DFT results

formula, symmetry, system, functional, result, lab value
TaNb2VO10, "Pm, monoclinic", under biaxial strain of -1.5% in the (001) plane, PBEsol, unit-cell parameter a 3.866 angstrom; b 3.716 angstrom; lattice constant c 12.81 angstrom; calculated density 5.213 g cm⁻³; average nearest-neighbor distance 1.831 angstrom; min. V–1NN distance 1.608 angstrom, -
baddeleyite-type HfO2, -, -3% strain applied along the [100] axis, PBE, unit-cell parameter a 5.013 angstrom; b 5.278 angstrom; lattice constant c 5.344 angstrom; calculated density 10.00 g cm⁻³; average nearest-neighbor distance 2.086 angstrom; min. O–1NN distance 2.053 angstrom, "HfO2 (P21/c): a = 5.116, b = 5.172, c = 5.295 Å (on the paper's own axes); unstrained HfO2 (monoclinic, baddeleyite type, P21/c): density = 10.108 g/cm³ (298 K, X-ray density)"
Cd3SeTe2, Imm2, -, PBEsol, unit-cell parameter a 4.488 angstrom; b 13.45 angstrom; lattice constant c 6.320 angstrom; calculated density 5.844 g cm⁻³; average nearest-neighbor distance 2.690 angstrom; min. Cd–1NN distance 2.634 angstrom, -
PtNiGe, "Pm, monoclinic", -, PBEsol, "unit-cell parameter a 6.254 angstrom; b 3.478 angstrom; lattice constant c 6.381 angstrom; calculated density 13.31 g cm⁻³; average nearest-neighbor distance 2.378 angstrom; ∠(a, c) of the conventional cell 118.3 deg", -
CuBiH4, Cmmm, at 4 GPa, rev-vdW-DF2, unit-cell parameter a 6.142 angstrom; b 6.805 angstrom; lattice constant c 3.038 angstrom; calculated density 7.233 g cm⁻³; average nearest-neighbor distance 1.750 angstrom, -
Gd2Fe12Co3Al2, "R-3m, rhombohedral", -, PBE+U, unit-cell parameter a 8.436 angstrom; lattice constant c 12.58 angstrom, -
Pb6S3Se2Te, P4/mmm, at 2 GPa, PBEsol, unit-cell parameter a 4.247 angstrom; lattice constant c 17.98 angstrom; calculated density 8.318 g cm⁻³; average nearest-neighbor distance 2.969 angstrom; min. Se–1NN distance 2.942 angstrom; maximum distance from Se to its first-shell neighbors 3.003 angstrom, -
La2Bi, I4/mmm, +1.5% biaxial strain in the (001) plane, PBEsol, unit-cell parameter a 4.694 angstrom; lattice constant c 18.16 angstrom; calculated density 8.085 g cm⁻³; average nearest-neighbor distance 3.331 angstrom; min. Bi–1NN distance 3.337 angstrom; maximum distance from Bi to its first-shell neighbors 3.438 angstrom, -
Ta2Fe3Pd, P63/mmc, -, PBE, unit-cell parameter a 4.839 angstrom; lattice constant c 8.220 angstrom, -
Sr2WO5, "Pnma, orthorhombic", under biaxial strain of +1% in the (001) plane, PBE, unit-cell parameter a 7.403 angstrom; b 5.656 angstrom; lattice constant c 10.96 angstrom; calculated density 6.352 g cm⁻³; average nearest-neighbor distance 2.060 angstrom; min. O–1NN distance 1.851 angstrom, -
SrPt2As2, P4/nmm, -, PBE, unit-cell parameter a 4.544 angstrom; lattice constant c 9.953 angstrom; calculated density 10.14 g cm⁻³; average nearest-neighbor distance 2.714 angstrom, -
Fe4AlGaO8, "F-43m, cubic", -, PBEsol, unit-cell parameter a 8.309 angstrom; calculated density 5.188 g cm⁻³; average nearest-neighbor distance 1.893 angstrom, -